Computed values

compound	symmetry	case	observed	theory	remark	result
EuAgTeF	P4/nmm	-	-	SevenNet-0 (machine-learned potential)	-	min. optical phonon freq. at Γ (imag. as negative) 39.68 1/cm
Rb$_{2}$SrCd$_{2}$S$_{4}$	C2/m	(001) plane strained biaxially by +1%	-	r2SCAN+D3(BJ)	-	mean atomic volume 28.6 Å³/atom
MoPt	P4/nmm	-	-	PBEsol+DMFT	-	long-time d-shell moment in the paramagnet (maximum over sites) 0.059 μB; highest instantaneous on-site magnetic moment of the d electrons 1.768 μB; mass enhancement m*/m 1.081
Ba$_{2}$SCl$_{2}$	P$\bar{3}$m1	-	-	DFT (LDA)	-	B$_{0}$ 42 GPa
NaAcSbH	P$\bar{6}$m2	-1% strain applied along the [0001] axis	-	DSH+SOC	-	calculated energy band gap 1.13 eV
CrSe$_{2}$	R$\bar{3}$m	-	-	DFT (r2SCAN)	-	net magnetic moment μ 0.76 Bohr magnetons per atom
LaCl	C2/m	-	-	HSE12s	-	calculated energy band gap 0.00 eV
LaCoH$_{6}$	R$\bar{3}$m	-	-	PBE0	-	calculated smallest valence-to-conduction band gap at the same k-point 4.144 eV
Fr2TlInBr6	Fm-3m	-	-	DFT (r2SCAN)	without LO-TO splitting	top zone-centre optical mode 171 1/cm
AgCuCdSiSe$_{4}$	I$\bar{4}$	-	-	DFT (PBEsol)	-	B$_{0}$ 64 GPa
Ge$_{4}$Sn$_{2}$S$_{4}$TeSe	Cm	(001) plane strained biaxially by -0.5%	-	DFT (r2SCAN)	doubtful: it relaxed to a cell whose proportions differ from the given one's by over 8%	mean atomic volume 24.3 Å³/atom
GaTe	R$\bar{3}$m	-	GaTe (C2/m): volume = 29.94 Å³/atom (diffraction)	rVV10	-	mean atomic volume 31.7 Å³/atom
ZrPdSn	P6$_{3}$mc	-	-	MS-PBEl	-	formation energy per atom -0.86 eV per atom
Na$_{2}$CdZn$_{3}$AlGaO$_{8}$	P1	-	-	DFT (r2SCAN)	-	calculated energy band gap 2.31 eV
HfPt$_{2}$	I4/mmm	-	-	PET-MAD-S 1.6 (machine-learned potential)	-	B$_{0}$ 169 GPa
Lu$_{4}$N$_{2}$O$_{3}$	C2/m	at the lattice parameters of La$_{4}$N$_{2}$O$_{3}$	-	DD-RSH-CAM	-	calculated energy band gap 3.20 eV
Sc$_{2}$AsBi	P6$_{3}$/mmc	at a pressure of 1.5 GPa	-	hybrid DFT (HSE06)	-	electronic density of states near the Fermi level (within about 0.2 eV) 0.174 states/eV per atom
Al5As2Sb3	Imm2	-	-	DFT (PBEsol)	doubtful: two programs disagree under PBEsol	average electron effective mass 0.36 m0
BaZrF$_{6}$	Fm$\bar{3}$m	-	-	DFT (PBEsol)	without LO-TO splitting	top zone-centre optical mode 601 1/cm
Cu$_{2}$SiS$_{3}$	Cmc2$_{1}$	+2% [100] uniaxial strain, lateral dimensions fixed	-	r2SCAN+rVV10	-	energy relative to the unstrained structure 3.049 meV per atom; uniaxial tensile stress (negative in compression) 2.805 GPa
V3S2	I4/mmm	-	-	HSE06+D3(BJ)	-	formation energy per atom -0.94 eV per atom
AlB2-type ZrB$_{2}$	-	(10$\bar{1}$0) plane strained biaxially by -0.5%	unstrained ZrB2 (P6/mmm): volume = 10.18 Å³/atom (diffraction)	SCAN	-	mean atomic volume 10.1 Å³/atom
galena (PbS)	-	+1% [110] uniaxial strain, lateral dimensions fixed	unstrained PbS (Fm-3m): band gap = 0.4 eV (298 K)	DFT (PBEsol)	doubtful: the gap is so narrow that the bands may be crossed or inverted	calculated energy band gap 0.12 eV
Zn$_{2}$Sn$_{2}$SbP$_{3}$	C2	-	-	DFT (PBEsol)	-	formation energy per atom -0.12 eV per atom